Computed values

r2SCAN meta-GGA run on Rb2TaNbS6 (Imm2) finished: bulk modulus = 25 GPa
PET-MAD-S 1.6 (machine-learned potential) run on In₄PAs₂Sb (Pmm2) finished: bulk modulus = 54 GPa
DFT (PBEsol) run on Cs₂ZrBr₅Cl (Cm) finished: bulk modulus = 11 GPa
MACE-MPA-0 (machine-learned potential) run on In2SeS (R3m) finished: bulk modulus = 28 GPa
DFT (PBEsol) run on CaMnSi₂O₆ (R-3) finished: bulk modulus = 89 GPa; vs experimental value: CaMnSi2O6 (C2/c): bulk modulus = 97.3 GPa (single crystal, high-pressure single-crystal X-ray diffraction)
r2SCAN meta-GGA run on HfPdSi (C2/m) finished: bulk modulus = 181 GPa
DFT (PBEsol) run on Sc3Ag2 (P-3m1) finished: bulk modulus = 75 GPa
DFT (PBEsol) run on Sr4BiTe2Br (I4/mmm) finished: bulk modulus = 31 GPa
DFT (PBEsol) run on TaNb₂Cr₂Mo (Cmmm) finished: bulk modulus = 223 GPa
DFT (PBEsol) run on Sn₂Ge₃Si₃ (Pm) finished: bulk modulus = 66 GPa
HSE06 hybrid DFT run on SrMgAu₂Sn (I-4m2) finished: bulk modulus = 63 GPa
PET-MAD-S 1.6 (machine-learned potential) run on ScBiS₂ (P1) (remark: doubtful) finished: bulk modulus = 37 GPa
DFT (PBEsol) run on RbInSnBr₆ (P312) finished: bulk modulus = 11 GPa
DFT (PBEsol) run on Mg₃InGaO₆ (R3m) finished: bulk modulus = 142 GPa
SG4 run on MgLuScIn (F-43m) finished: bulk modulus = 62 GPa
PET-OMat-S (machine-learned potential) run on LaSc₂Al₃ (P4/mmm) finished: bulk modulus = 66 GPa